When GaLiI3 (P21/m) is measured, the volume is 34.32 Å³/atom (diffraction). Within r2SCAN meta-GGA, GaLiI3 (P2_1/m) is found to have a volume of 35 Å³/atom.